Simulation summary

Ge₃Sb₅ (P4mm, #99); GGA-PBE; mean atomic volume 27 Å^3/atom
ordered In₀.₅Al₀.₅N (P3m1, #156); SevenNet-0 (machine-learned potential); mean atomic volume 13 Å^3/atom
ScGe₂SbTe₅ (P3m1, #156), (0001) in-plane biaxial strain of -0.8%; rVV10; mean atomic volume 30 Å^3/atom
CuGaSi2O6 (C2/c), on the lattice of CuAlSi2O6; GGA-PBEsol; calculated band-gap energy 2.1 eV
TiSiO₄ (F4̄3m, #216); GGA-PBE; mean atomic volume 21 Å^3/atom
Zn2Ga2S5 (P-3m1); vdW-DF-C09; ΔHf -0.8 eV/atom
GaInNSb (P3m1, #156), (0001) in-plane biaxial strain of -1%; LDA; density of states N(E) averaged over approximately EF ± 0.2 eV 0.228 states/eV per atom
MnI3O9 (P21); PBE+U; lattice parameter a 9.172 Å; lattice constant b 5.425 Å; cell parameter along the c axis 9.322 Å; interaxial angle β in the conventional cell 117.6 degrees
CuCrAsI (R3m), +2% biaxial strain in the (0001) plane; GGA-PBE; density of states N(E) averaged over approximately EF ± 0.2 eV 0.266 states/eV per atom; average vF 2.178 10⁵ m/s; spin polarisation of the electronic states near the Fermi level 99.58 %; largest atomic spin magnetic moment 3.169 Bohr magnetons; strain energy 3.208 meV per atom; mean in-plane normal stress in the tension-positive convention 1.102 GPa
Al2PAs (P3m1); GGA-PBEsol; average electron effective mass 0.32 m_e
Cu₅AgSb₂ (Amm2, #38), (001) biaxial strain, ε∥ = +2%, ε⊥ = 0; GGA-PBE; density of states N(E) averaged over approximately EF ± 0.2 eV 0.268 states/eV per atom; strain energy 7.600 meV per atom; mean in-plane normal stress in the tension-positive convention 3.757 GPa
2H-WSe₂, (0001) biaxial strain, ε∥ = -4.5%, ε⊥ = 0; LDA; calculated smallest direct gap 1.329 eV [measured: WSe2 (P63/mmc): smallest direct gap 1.69 eV (as the energy of the A exciton, extrapolated to 0 K, by reflectance contrast spectroscopy, on a flake 20 nm thick)]
Al4P3As (Cm), +3.6% biaxial strain in the (001) plane, other dimensions held; GGA-PBE; total (electronic + ionic) dielectric constant 11
NiPt₃GeSi₃ (Pm, #6); GGA-PBEsol; density of states N(E) averaged over approximately EF ± 0.2 eV 0.262 states/eV per atom
AlTaO4 (I41/amd); GGA-PBEsol; mean atomic volume 11 Å^3/atom [measured: AlTaO4 (C2/m): volume 11.73 Å³/atom (diffraction)]
AlGa₂LuS₆ (R3, #146); GGA-PBEsol; average electron effective mass 0.22 m_e